| Formula | Symmetry | System | Functional | Remark | Result | lab value |
|---|---|---|---|---|---|---|
| CrRu2ZnGa | Pmmn | 2 + 2 superlattice | PBEsol | - | magnetic moment per atom 0.2 μ_B/atom | - |
| trigonal Ti4GeBCP | P3m1 | 1 + 1 superlattice | v2-sregTM | - | N(E) within ~0.4 eV of E_F 0.471 states/eV per atom | - |
| tetragonal MgMnSe2 | P4/mmm | 3 + 3 superlattice | PBEsol | not the ground state | N(E) within ~0.4 eV of E_F 0.255 states/eV per atom; DOS spin polarization near E_F 2.12 %; highest spin moment of any atom 4.348 μ_B | - |
| Sc3Ru2Fe | P4/mmm | - | MACE-MPA-0 (machine-learned potential) | - | single-crystal elastic constant C44 39.18 GPa; maximum phonon frequency at Γ (simulation cell) 246.5 cm^-1; Voigt-Reuss-Hill Poisson ratio ν_VRH 0.308; isotropic aggregate V_P 5.292 km/s; transverse elastic wave velocity in the polycrystal 2.788 km/s; Debye temperature from elastic constants 364.9 K | - |
| tetragonal ordered Y3Hf0.5Ti0.5O | P4/mmm | 1 + 1 superlattice | PBEsol | - | E_form -1.1 eV per atom | - |
| LiHg2InSe2S2 | P-4 | 2 + 2 superlattice | AM05 | doubtful: it includes the strain energy of another functional's geometry | E_form -0.6 eV per atom | - |
| orthorhombic CoAg2NiAl4 | Pmmm | - | r2SCAN | doubtful: it includes the strain energy of another functional's geometry | E_form -0.3 eV per atom | - |
| hexagonal U2CuAuSn2 | P-6m2 | 1 + 1 superlattice | PBEsol | - | volume per atom 20 Å³/atom | - |
| triclinic LaAlTeSe | P1 | 2 + 2 superlattice | r2SCAN | - | compression modulus 55 GPa | - |
| TiCoNiAl2 | Pm | 1 + 1 superlattice | EAM (force field) | doubtful: it relaxed to a cell whose proportions differ from the given one's by over 8% | compression modulus 96 GPa | - |
| WCr2 | Fd-3m | - | vdW-DF-cx | - | computed bandgap 0.0 eV | - |
| tetragonal Mn2FeGa | P4/mmm | - | PBEsol | - | magnetic moment per atom 1.4 μ_B/atom | Mn2FeGa (tetragonal Heusler (D0_22-type), I4/mmm): saturation moment per atom = 0.1775 μB (5 K, magnetometry) |